compound  space group  case  functional  remark  result  measured
tetragonal AlCuCoMn  P4mm  -  PBE  not the ground state  formation energy -0.2 eV/atom  -
CsCl-type RuSi  Pm-3m  (110) surface, 10.2 Å film  optB88-vdW  -  work function 5.3 eV  -
trigonal NiCo2Fe3  P-3m1  -  MEAM (force field)  -  elastic constant C44 57.45 GPa; Poisson's ratio (Hill average) 0.355; longitudinal speed of sound in a polycrystal 5.938 km/s; transverse speed of sound in a polycrystal 2.812 km/s; elastic Debye temperature 415.7 K  -
orthorhombic SnZr3Hf4  Pmm2  neutral Zr vacancy (site 1 of 3), 32-atom cell  PBEsol  -  mean outward shift of the defect site's first shell of neighbours -0.032 Å; largest shift of a host atom 0.124 Å  -
hexagonal ordered Hf0.5Ti0.5N  P-6m2  neutral B interstitial, 36-atom cell  PBE  -  density of states within about 0.4 eV of the Fermi level 0.326 states/eV per atom  -
orthorhombic VNbRu2O8  Immm  -  r2SCAN  doubtful  formation energy -2.0 eV/atom  -
D019 Fe3Ga  P63/mmc  (0001) surface, 8.2 Å film  PBEsol  -  surface energy 2.2 J/m2  -
rutile-type IrO2  -  N substituting for O, 1 in 16  PBE  doubtful: it includes the strain energy of another functional's geometry  substitution energy 1.4 eV  -
lautite (CuAsS)  Pnma  -  PBEsol  -  formation energy -0.2 eV/atom  formation enthalpy = -64.11 kJ/mol (298 K, EMF with Cu+ solid electrolyte)
SnPtS2SeTe  Pm  sheet, 2 layers  PBE+D3(BJ)  -  mean distance to the nearest neighbour 2.537 Å; height between the outermost atoms 8.996 Å; mean spacing of the layers 5.657 Å  -
(010)-oriented orthorhombic ordered NiGe0.5Si0.5 surface  Pmc2_1  11.5 Å film  PBE  -  surface energy 1.9 J/m2  -
hexagonal GaTe  P63/mmc  sheet, 2 layers  r2SCAN+D3(BJ)  -  ionization potential 5.1 eV  GaTe (C2/m): ionisation energy = 4.95 eV
orthorhombic Mo2WTaS8  Pmm2  -  r2SCAN+rVV10  -  lattice constant a 3.216 Å; lattice constant b 12.29 Å; lattice constant c 5.573 Å  -
(11-20)-oriented trigonal Ga3P2Sb surface  P3m1  7.9 Å film  LDA  -  surface energy 0.7 J/m2  -
SbRhS4  -  2D form  PBEsol  -  ionization potential 5.7 eV  -
rhombohedral GaInSSe  R3m  2D form, 2 layers  PET-OMAD-S+D3(BJ) (machine-learned potential)  -  cleavage energy 0.5 J/m2  -
rhombohedral AlGaO3  R3c  -  HSE06@PBE  -  theoretical band gap 5.7 eV  AlGaO3 (alloy, R-3c): band gap = 6.45 eV (film, XPS energy-loss onset)
tetragonal NbTaNa2O6  P4/mmm  -  PBEsol  -  density 5.620 g/cm³; mean distance to the nearest neighbour 2.135 Å; lattice constant a 5.580 Å; lattice constant c 3.946 Å; mean distance from Na to its 12 nearest neighbours 2.790 Å  -
rhombohedral ordered Sc0.5In0.5N  R-3m  neutral Sc antisite on the In site, 28-atom cell, from the pure elements  LDA  doubtful: it includes the strain energy of another functional's geometry  formation energy -4.5 eV  -
cubic Ir4ScLa  F-43m  -  PBEsol  -  lattice constant a 7.503 Å  -
rhombohedral In2MgSe4  R-3m  neutral In interstitial, 28-atom cell, from the pure elements  r2SCAN+rVV10  doubtful: it includes the strain energy of another functional's geometry  formation energy 1.6 eV  -
GaAs  -  -  rSCAN  doubtful: it includes the strain energy of another functional's geometry  formation energy -0.5 eV/atom  formation enthalpy = -17 kcal/mol, or -0.369 eV/atom (298 K)
Li8Na4HgPb3  Pm-3m  -  r2SCAN  -  volume 21 Å³/atom  -
ScGaO3  Pnma  (001) surface, 10.0 Å film  LDA  -  electron affinity 4.0 eV  -
Nb4CP3  P3m1  S substituting for P (site 3 of 6), 5.56% S  PBE  -  density of states within about 0.4 eV of the Fermi level 0.483 states/eV per atom  -
orthorhombic Mg3SeTe2  Immm  -  PET-MAD-S 1.6 (machine-learned potential)  -  volume 24 Å³/atom  -
monoclinic Al2InAsSb2  Cm  -  PBE  -  electron effective mass 0.04 m_e  -
(110)-oriented 3C-SiC surface  F-43m  6.2 Å film, hydrogen-capped  optB88-vdW  -  theoretical band gap 2.7 eV  bulk SiC (3C, zincblende, F-43m): band gap = 2.4 eV (298 K)
CdZn4Se5  R3m  (11-20) surface, 8.1 Å film  PBEsol  -  ionization potential 5.7 eV  -
6R-CaSi2  R-3m  -  PBEsol  -  density of states within about 0.4 eV of the Fermi level 0.192 states/eV per atom  -
cubic Ga4As3N  P-43m  -  PET-MAD-S 1.6 (machine-learned potential)  -  bulk modulus 82 GPa  -
(11-20)-oriented rhombohedral ordered BiTe0.5Se0.5 surface  R-3m  4.7 Å film  PBEsol  -  surface energy 0.4 J/m2  -